First-principles data

* LaScAgGa (space group F-43m), (110) surface, 10.1 Å film: r2SCAN+SOC average DOS within approximately ±0.2 eV of the Fermi level 0.811 states/eV per atom
* TbIr2Si2 (space group P4/nmm): MACE-MPA-0 (machine-learned potential) atomic volume 17 Å3/atom; vs observed: TbIr2Si2 (I4/mmm): volume = 16.22 Å³/atom (diffraction)
* MgNiTi (space group P4/nmm): PET-OMat-S (machine-learned potential) lowest Γ-point phonon frequency excluding acoustic modes (imaginary reported as negative) 104.2 1/cm
* Y4InS2 (space group P21/m), Sn substituting for In, 1 in 4: AM05 (remark: doubtful: it includes the strain energy of another functional's geometry) substitutional energy -0.6 eV
* ILiNi2O6 (space group R3), neutral antisite iodine on the lithium sublattice (I_Li), supercell of 40 atoms: DFT (r2SCAN) (remark: doubtful) M_tot per cell 1.997 Bohr magnetons
* Al2SSeTe (space group Cc): DFT-PBEsol isotropic shear modulus μ (Hill approximation) 18.43 GPa, Young's modulus (Voigt–Reuss–Hill average) 44.78 GPa, highest Γ-point phonon frequency of the simulation cell 455.2 1/cm, energy relative to the composition-weighted average of Al2Se2Te and Al2S2Te in their I41md forms 0.431 meV atom⁻¹, Hill-averaged Poisson ratio 0.215, longitudinal acoustic velocity (polycrystalline average) 3.709 km/s
* ordered In0.125Ga0.5Al0.375N (space group P3m1), neutral vacant aluminum site (Va_Al) (site 1 of 3), supercell of 48 atoms: PBEsol+D3 (remark: doubtful: the moment doesn't fit the electron count, so bands are partly filled on this k-mesh) computed maximum gap around the Fermi energy 0.697 eV, computed energy gap between occupied and unoccupied states 0.000 eV
* Bi2Eu3F4S4 (space group I4/mmm), free-standing 2D crystal, layer count 1: r2SCAN+D3(BJ) (remark: doubtful) average DOS within approximately ±0.2 eV of the Fermi level 1.080 states/eV per atom